Calculations on the (0001) surface of C40 NbSi2 (P6222) (8.8 Å film) with DFT (PBEsol) yield a WF of 4.05 eV. In experiments on NbSi2 (P6222), the work function is 4.18 eV (298 K).
Calculations on the (100) face of petříčekite (copper diselenide) (d_slab = 5.1 Å) with DFT (r2SCAN) (remark: doubtful: it includes the strain energy of another functional's geometry) yield a specific surface energy of 0.46 J m⁻².
Calculations on the (11-20) face of silver bismuth sulfide (AgBiS2) (R-3m, No. 166) (d_slab = 8.1 Å) with PBE0@PBE yield an electron affinity (EA) of 3.32 eV.
With DFT (r2SCAN), we obtain for the (100) surface of BaCdPF (P4/nmm) (8.7 Å film) a nearest-neighbor distance averaged over all atoms of 2.568 Å, a film thickness (nucleus to nucleus) of 6.504 Å and a smallest interatomic separation of 2.503 Å.
Calculations on neutral antisite silicon on the tin sublattice in Sn2Si5Ge7 (Imm2, No. 44) (vs. pure elements, 28 atoms/cell) with PET-MAD-S 1.6 (machine-learned potential) yield an E_form of -0.13 eV.
Calculations on NbHfCN (11-20) (P3m1, No. 156) (d_slab = 7.7 Å) with DFT (PBE) yield a density of electronic states g(E) within roughly 0.2 eV on either side of the Fermi level of 0.610 states/eV per atom.
Calculations on a 2D form of HfSSe (Cm, No. 8) (1L) with PET-OMat-S+D3(BJ) (machine-learned potential) yield a ΔEf of -1.42 eV per atom.
Calculations on MgCu2-type V2Zr with DFT (r2SCAN) yield a density of electronic states g(E) within roughly 0.4 eV on either side of the Fermi level of 1.802 states/eV per atom.
Calculations on Y3In3GaAlN8 (C222) with SevenNet-l3i5+D3(BJ) (machine-learned potential) yield a Γ-point frequency of the computational cell's topmost phonon branch of 642.3 1/cm.
With vdW-DF-cx, we obtain for wurtzite zinc oxide (10-10) (P63mc, No. 186) (d_slab = 8.5 Å) a computed electronic band gap of 1.02 eV. In the lab, bulk ZnO (P63mc) shows a band gap of 3.37 eV (powder, 10 K, photoluminescence).
Calculations on neutral antisite germanium on the magnesium sublattice in magnesium germanium nitride (MgGeN2) (P3m1, No. 156) (supercell size: 36 atoms) with DFT (PBEsol) (remark: doubtful) yield a net spin magnetic moment per cell of 0.443 Bohr magnetons and a largest on-site spin moment of 0.025 Bohr magnetons.
With SCAN, we obtain for wurtzite aluminum nitride (10-10) (P63mc, No. 186) (d_slab = 16.2 Å) an electron affinity (EA) of 2.71 eV. When AlN (P63mc) is measured, the electron affinity is 1.9 eV.
With DFT (PBEsol), we obtain for B2 ZnCu (110) (d_slab = 12.3 Å) a nearest-neighbor distance averaged over all atoms of 2.516 Å, a film thickness (nucleus to nucleus) of 10.56 Å and a smallest interatomic separation of 2.500 Å.
With DFT (PBEsol), we obtain for neutral antisite carbon on the silicon sublattice in silicon carbide (SiC) (R3m, No. 160) (biaxial ε∥ = -1% on (111), 54 atoms/cell) a computed maximum gap around the Fermi energy of 1.178 eV and a computed energy gap between occupied and unoccupied states of 1.178 eV. Measurements on undoped SiC (α (hexagonal), P63mc) find a band gap of 3.0 eV.
With DFT (PBE), we obtain for indium on a lattice site (site 1 of 2) in germanium (Ge) (P43212, No. 96) (site fraction 1/24) a cell length a of 6.114 Å, a lattice constant c of 6.956 Å, an average of the 4 shortest interatomic distances from the doping site of 2.694 Å and a change in average atomic volume of 1.006 %.
With SevenNet-l3i5 (machine-learned potential), we obtain for Sn6CuAu5 (10-10) (P-3m1, No. 164) (d_slab = 7.5 Å) a specific surface energy of 0.35 J m⁻².
Calculations on substitutional oxygen on the nitrogen site (next to 3 Si and 1 Zn) in zinc silicon nitride (ZnSiN2) (R3m, No. 160) (site fraction 1/14) with DFT (LDA) (remark: doubtful) yield a net spin magnetic moment per cell of 0.000 Bohr magnetons and a largest on-site spin moment of 0.000 Bohr magnetons.
Calculations on Ga substituting for Al in ScAlO3 (R3c) (1 in 8) with DFT (r2SCAN) yield a cell length a of 5.090 Å, a lattice constant c of 13.23 Å, an average of the 6 shortest interatomic distances from the doping site of 1.987 Å and a change in average atomic volume of 1.284 %.
With DFT (PBEsol), we obtain for a neutral native platinum interstitial in orthorhombic platinum silicide (supercell size: 32 atoms) a density of electronic states g(E) within roughly 0.4 eV on either side of the Fermi level of 0.243 states/eV per atom.
With DFT (PBEsol), we obtain for RuLi2Sb2 (010) (Cmcm, No. 63) (d_slab = 7.0 Å) a WF of 3.89 eV.
Calculations on a neutral Al-on-Ga antisite in InGaAlAs3 (P3m1) (24-atom cell, from the pure elements) with SevenNet-l3i5 (machine-learned potential) yield an E_form of -0.30 eV.
With PBE+D3, we obtain for MgZnCl4 (C2/m) (remark: doubtful: it includes the strain energy of another functional's geometry) a ΔEf of -1.58 eV per atom.
Calculations on MoW (001) (Imma, No. 74) (d_slab = 8.9 Å) with DFT (PBE) yield a specific surface energy of 3.08 J m⁻².
With HSE06@PBE, we obtain for α-lithium gallate (11-20) (R-3m, No. 166) (d_slab = 7.3 Å) an electron affinity (EA) of 3.02 eV.